{"formula": "Zr₅Ru₃", "sg": "P4/mmm", "xc": "r²SCAN", "remark": "without LO-TO splitting", "top optical phonon [cm⁻¹]": 250}
{"formula": "Sr3Hf2PbO9", "sg": "P-3m1", "xc": "TM", "hole mass (harmonic mean over directions) [m_e]": 1.226}
{"formula": "L12 Cu₃Pt", "xc": "LDA", "energy of formation [eV per atom]": -0.11, "experiment": "formation enthalpy -43.19 kJ/mol, or -0.1119 eV/atom (powder, direct synthesis calorimetry)"}
{"formula": "Mg2STe", "sg": "P3m1", "case": "-1% uniaxial strain along [0001]", "xc": "vdW-DF3-opt2", "energy relative to the unstrained cell [meV/atom]": 0.442, "uniaxial stress, positive in tension [GPa]": -0.501}
{"formula": "Fe3Al", "sg": "Fm-3m", "case": "+3.6% biaxial strain in the (111) plane", "xc": "r2SCAN+SOC", "net moment [μB per atom]": 1.91, "experiment": "unstrained Fe3Al (Fm-3m): saturation moment per atom 1.3 μB"}
{"formula": "Fe₂AlGe", "sg": "P4/mmm", "xc": "r²SCAN", "volume [Å³ per atom]": 11.4}
{"formula": "Ga2AlSb3", "sg": "I-4m2", "case": "+2.4% uniaxial strain along [100]", "xc": "PET-OMat-S (machine-learned potential)", "mean lattice thermal conductivity at 300 K [W/(m K)]": 24.30, "lattice thermal conductivity across the c axis at 300 K [W/(m K)]": 25.92, "mean lattice thermal conductivity at 300 K with a single isotope of each element [W/(m K)]": 24.65}
{"formula": "CdHfN₂", "sg": "R-3m", "case": "+1.6% biaxial strain in the (0001) plane, other dimensions held", "xc": "GGA-PBEsol", "energy relative to the unstrained cell [meV/atom]": 9.849, "mean in-plane stress, positive in tension [GPa]": 7.638}
{"formula": "Mo₃SnS₇Te", "sg": "P3m1", "case": "+0.5% uniaxial strain along [1-100]", "xc": "r2SCAN+D3(BJ)", "volume [Å³ per atom]": 19.9}
{"formula": "Ba2GeO4", "sg": "I4/mmm", "case": "+2% uniaxial strain along [001], other dimensions held", "xc": "rigid-ion Morse (force field)", "remark": "without LO-TO splitting", "top optical phonon [cm⁻¹]": 667}
{"formula": "ScAlN₂", "sg": "P-4m2", "xc": "GGA-PBEsol", "remark": "without LO-TO splitting", "top optical phonon [cm⁻¹]": 653}
{"formula": "BeTe", "sg": "P4₂/mnm", "case": "+2% uniaxial strain along [110]", "xc": "HISS+SOC", "calculated smallest direct gap [eV]": 2.916, "experiment": "unstrained BeTe (F-43m): smallest direct gap 4.1 eV (298 K)"}
{"formula": "Sr₂ZnSeO₆", "sg": "Fm-3m", "xc": "MACE-MPA-0+D3(BJ) (machine-learned potential)", "energy of formation [eV per atom]": -2.06}
{"formula": "BaPt₃Si₂", "sg": "P6/mmm", "xc": "LAK", "density of states within about 0.2 eV of the Fermi level [states/eV per atom]": 0.484}
{"formula": "Ti₂VAlC₂", "sg": "P6₃mc", "xc": "GGA-PBEsol", "density of states within about 0.4 eV of the Fermi level [states/eV per atom]": 0.404, "shear modulus (Hill average) [GPa]": 141.3, "Young's modulus (Hill average) [GPa]": 336.0, "elastic constant C11 [GPa]": 373.9, "elastic constant C12 [GPa]": 88.64, "elastic constant C13 [GPa]": 92.17}
{"formula": "tetradymite-type Sb₂SeTe₂", "xc": "optB88-vdW", "lowest optical phonon at the zone centre (negative if imaginary) [cm⁻¹]": 48.60}